As measured, NdVO4 (I41/amd) has a volume of 14.39 Å³/atom (diffraction). We ran PBE+U on neodymium vanadate (NdVO4) (I41/amd) and found that its volume is 14.9 Å³ per atom.

When Li2B4O7 (I41cd) is calculated with DFT (PBEsol), the electronic permittivity is 2.62.

When half-Heusler MnPtSn (F-43m) is calculated with BLYP, the formation energy is -0.33 eV per atom.

Experimentally, RbF (Fm-3m) has a shear modulus of 13 GPa (rocksalt), a Young's modulus of 33.35 GPa (NaCl structure, polycrystal, 298 K, Voigt-Reuss-Hill average of single-crystal constants, from single-crystal elastic constants), a Poisson's ratio of 0.276 (298.15 K), a C11 of 57 GPa (rock salt, single crystal) and a C12 of 13.95 GPa (300 K). When rock-salt rubidium fluoride (Fm-3m) is calculated with BEEF-vdW, the isotropic shear modulus is 12.1 GPa, the isotropic Young's modulus is 30.6 GPa, the isotropic Poisson's ratio is 0.264, the elastic constant C11 is 43.5 GPa, the elastic constant C12 is 10.6 GPa and the elastic constant C13 is 10.6 GPa.

As measured, KF (Fm-3m) has a band gap of 10.8 eV (rock salt, mostly low-temperature values). When KF (Fm-3m) is calculated with r2SCAN-L, the calculated least direct gap is 6.40 eV.

We ran B3LYP, Reuss's bound, as under hydrostatic pressure on barium manganese fluoride (BaMnF4) (Cmc21) and found that its bulk modulus is 53 GPa.

Measurements on Ti2O3 (R-3c) find a band gap of 0.1 eV (corundum, earlier experiment). When α-titanium(III) oxide is calculated with B3LYP, the calculated band gap is 1.90 eV.

When manganese sulfate (MnSO4) (Cmcm) is calculated with vdW-DF2 (remark: in its own antiferromagnetic order), the magnetic moment is 0.00 μB per atom.

In experiments on Be2C (Fm-3m), the volume is 6.77 Å³/atom (diffraction). We ran OFR2 on antifluorite beryllium carbide and found that its volume is 6.8 Å³ per atom.

Measurements on ThSi2 (P6/mmm) find a volume of 19.35 Å³/atom (diffraction). We ran PBE0 on ThSi2 (P6/mmm) and found that its volume is 20.2 Å³ per atom.

Measurements on Ba2MgWO6 (Fm-3m) find a highest zone-centre phonon of 817 cm⁻¹ (ordered perovskite, nu1 mode of WO6 octahedron, Raman). When double perovskite Ba2MgWO6 (Fm-3m) is calculated with PET-MAD, harmonic, on a structure that the potential relaxed and DFT didn't (remark: without LO-TO splitting), the highest zone-center phonon is 790 cm⁻¹.

As measured, Sb2Se3 (Pnma) has a volume of 27.09 Å³/atom (diffraction). When antimonselite (antimony selenide) is calculated with MACE-MPA-0 (a learned potential that was trained on PBE), at its own relaxed structure and not DFT's, the volume is 31.0 Å³ per atom.

When Fe7C3 (Pnma) is calculated with OFR2, the magnetic moment is 1.26 μB per atom.

We ran r2SCAN meta-GGA on thallium bismuth telluride (TlBiTe2) (R-3m) and found that its volume is 35.7 Å³ per atom.

When B2 TiCo (Pm-3m) is calculated with optB86b-vdW, the volume is 12.9 Å³ per atom.

We ran HSE06+D3 on SrIn2As2 (P63/mmc) and found that its isotropic shear modulus is 34.9 GPa, its isotropic Young's modulus is 86.8 GPa, its isotropic Poisson's ratio is 0.244, its elastic constant C11 is 106 GPa, its elastic constant C12 is 32.1 GPa and its elastic constant C13 is 32.4 GPa.

When Nb3Se5Cl7 (P21/m) is measured, the volume is 24.81 Å³/atom (diffraction). When Nb3Se5Cl7 (P21/m) is calculated with B3LYP (remark: it relaxed far from the starting structure), the volume is 59.7 Å³ per atom.

As measured, Na3AlF6 (P21/c) has a = 5.392, b = 5.601, c = 7.756 Å (monoclinic alpha phase, powder, 5 K, P21/n setting, neutron diffraction, on the paper's own axes). When Na3AlF6 (P21/c) is calculated with revTPSS, the lattice constant a is 5.444 Å, the lattice constant b is 5.651 Å, the lattice constant c is 9.531 Å and the cell angle β is 124.73 degrees.

Experimentally, SrCrO4 (P21/c) has a formation enthalpy of -1435 kJ/mol (monoclinic). When monoclinic strontium chromate is calculated with rVV10, the formation energy is -2.60 eV per atom.

In experiments on Pb2VO2(SeO3)2Cl (P21), a = 8.333, b = 5.317, c = 10.71 Å (single crystal, 293 K, single-crystal X-ray diffraction, on the paper's own axes). When Pb2VO2(SeO3)2Cl (P21) is calculated with PBE+D3 (remark: D3 may have made this false), the lattice constant a is 8.420 Å, the lattice constant b is 5.334 Å, the lattice constant c is 10.717 Å and the cell angle β is 111.47 degrees.

When Ca2N (R-3m) is measured, the bulk modulus is 48.9 GPa (powder, synchrotron XRD in a diamond anvil cell without pressure medium). When dicalcium nitride (Ca2N) (R-3m) is calculated with revTPSS, Reuss's bound, as under hydrostatic pressure, the bulk modulus is 33 GPa.

When CdCl2-type NiI2 (R-3m) is calculated with RPBE (remark: in its own antiferromagnetic order), the magnetic moment is 0.00 μB per atom.

Measurements on MnB (Pnma) find a volume of 8.59 Å³/atom (300 K, diffraction). We ran r2SCAN meta-GGA on beta-manganese monoboride and found that its volume is 8.3 Å³ per atom.

We ran DFT (PBEsol) on PrPt2 (Fd-3m) and found that its formation energy is -1.01 eV per atom.

In the lab, KBaB5O9 (P21/c) shows a volume of 12.29 Å³/atom (296 K, diffraction). When KBaB5O9 (P21/c) is calculated with DFT (PBEsol), the volume is 12.4 Å³ per atom.

We ran PBE0 on terbium orthoferrite (TbFeO3) (Pnma) (remark: of the electrons alone, at long wavelengths) and found that its refractive index is 2.23 and its birefringence is 0.0466.

Experimentally, AlO(OH) (Pmn21) has a volume of 7.05 Å³/atom (diffraction). We ran AM05 on aluminum oxyhydroxide (AlO(OH)) (Pmn21) and found that its volume is 7.0 Å³ per atom.

We ran HSE06 hybrid DFT on Pd2Al (Pnma) and found that its lattice constant a is 5.521 Å, its lattice constant b is 4.046 Å and its lattice constant c is 7.720 Å.

Experimentally, CsTbCdSe3 (Cmcm) has a = 4.261, b = 15.832, c = 11.11 Å (153 K, diffraction, on the paper's own axes). We ran DFT-LDA on CsTbCdSe3 (Cmcm) and found that its lattice constant a is 4.173 Å, its lattice constant b is 15.464 Å and its lattice constant c is 10.836 Å.

When Gd (P63/mmc) is measured, the ordered moment is 6.44 μB (single crystal, for Gd, local 4f moment by spin density integration, below saturation at unstated measurement temperature, excludes conduction electron polarization, polarized neutron diffraction). We ran optB86b-vdW on hcp gadolinium (P63/mmc) and found that its spin moment of Gd is 7.22 μB.

As measured, ThRh3 (Pm-3m) has a = 4.148 Å (L1_2). When L12 ThRh3 is calculated with revPBE, the lattice constant a is 4.146 Å.

Experimentally, HfCo2 (Fd-3m) has a = 6.896 Å (C15, 298 K). We ran BEEF-vdW on cubic Laves phase HfCo2 and found that its lattice constant a is 6.923 Å.